With BLYP, we obtain for rock-salt YbTe an elastic stiffness constant C33 of 78.3 GPa, an elastic stiffness constant C44 of 19.6 GPa and an elastic stiffness constant C66 of 19.6 GPa. With BEEF-vdW, we obtain for spinel V2FeO4 a B0 of 174 GPa. Calculations on rock-salt CdO with B3LYP yield a static dielectric constant of 21. In experiments on it, the static permittivity is 21.9. Calculations on NaCl-type ThS with LAK yield an E_form of -1.9 eV atom⁻¹. Measurements on it find a formation enthalpy of -418.7 kJ/mol (face-centred cubic). Calculations on hexagonal Mn5Si3 (P63/mcm) with SCAN yield an E_form of -0.3 eV atom⁻¹. Measurements on it find a formation enthalpy of -200.9 kJ/mol (298 K). With HSEsol, we obtain for paraelectric SbSI (Pnma) an ε∞ of 8.88. Experiment gives SbSI (phase not stated) an electronic permittivity of 10 (along c, 295 K). Calculations on KH3Se2O6 (Pbcn) with PBEsol yield a length of lattice vector b of 6.261 Å. Calculations on chalcopyrite GaCuS2 (I-42d, no. 122) with OFR2 yield a computed minimum direct band gap of 0.95 eV. Experimentally, GaCuS2 (I-42d) has a band gap of 2.5 eV (chalcopyrite).